ordered K2Se0.5S2.5 (Cm, No. 8)
functional: r2SCAN meta-GGA
average volume per atom: 27.7 Å³/atom

VRh (Cmmm, No. 65), under biaxial strain of +4.5% in the (100) plane
functional: DFT (PBEsol)
average volume per atom: 13.7 Å³/atom
experiment: unstrained VRh (P4/mmm): volume 13.58 Å³/atom (diffraction)

Ca4Zn (I4/mmm, No. 139)
functional: HSE06 hybrid DFT
average volume per atom: 36.2 Å³/atom

CsSiS3 (P-1, No. 2), +1.5% [100] uniaxial strain
functional: optB88-vdW
average volume per atom: 28.3 Å³/atom